Calculated properties

DFT (r2SCAN) gives KBa4B3N6 (space group #229) a crystallographic density Dx of 4.49 g/cm³, a ΔE vs. competing phases of -20 meV atom⁻¹ and a cohesive energy of 5.17 eV per atom.

DFT (PBEsol) gives KAuZn (space group P4/nmm) an e-ph-limited resistivity at 300 K, minimised over current direction of 15.14 μΩ·cm, a maximum-to-minimum directional resistivity ratio of 10.20 and a line resistivity at 8 nm linewidth and 300 K (square cross-section) of 26.7 μΩ·cm.

DFT (PBE) gives ZrAu2Zn (space group #225) a crystallographic density Dx of 12.57 g/cm³, a ΔE vs. competing phases of -15 meV atom⁻¹, a cohesive energy of 3.84 eV per atom and an electronic DOS g(EF) of 0.41 per eV per atom.

r2SCAN with spin-orbit coupling gives Cs4HgTe2 (space group #156) a conduction-band-edge spin splitting calculated with r²SCAN of 274 meV, a r²SCAN VB-edge uniaxial spin fraction of 77 %, a VB-edge spin splitting Δv from r2SCAN of 5 meV, a r2SCAN k-linear spin-splitting coefficient at the VBM of 0.06 eV Å and a valley splitting at the valence band maximum (r2SCAN) of 0.000 meV.

r2SCAN+rVV10 predicts that Na2BaO (space group P4/nmm) has a crystallographic density Dx of 2.55 g/cm³, a ΔE vs. competing phases of 200 meV atom⁻¹, a cohesive energy of 3.05 eV per atom and an electronic DOS g(EF) of 0.26 per eV per atom.

isotropic Eliashberg theory in r2SCAN gives Sr4NiPdCu2 (space group #187) an isotropic Eliashberg Tc (r2SCAN) of 0.0 K.

hybrid DFT (HSE06) predicts that wadeite-type K2TiSi3O9 has a computed band gap of 5.18 eV.

r2SCAN with independent particles and HSE06's gap, at 589 nm gives tetragonal LiBO2 (gap: HSE06, wavelength: 589, thickness: 500) a refractive index at 589 nm (for photon energies below the direct gap) of 1.66 and a double refraction at 589 nm (if that is longer than the direct-gap wavelength) of 0.010.

r2SCAN+rVV10 gives NaInAl2Te4 (space group #97) a mean atomic volume of 29.4 Å^3/atom.

As measured, Rb2WO4 (C2/m) has a volume of 20.38 Å³/atom (diffraction). DFT (r2SCAN) gives Rb2WO4 (space group #227) a mean atomic volume of 19.7 Å^3/atom.

hybrid DFT (HSE06) predicts that Sb2Te3 (space group C2/m) has a computed minimum direct band gap of 0.69 eV.

PET-MAD, in a cluster expansion on structures that the potential relaxed and DFT didn't gives BaIn2Al2 (space group I4/mmm) (pair: Al In) an E_ord (MLIP-CE) of 3 meV atom⁻¹.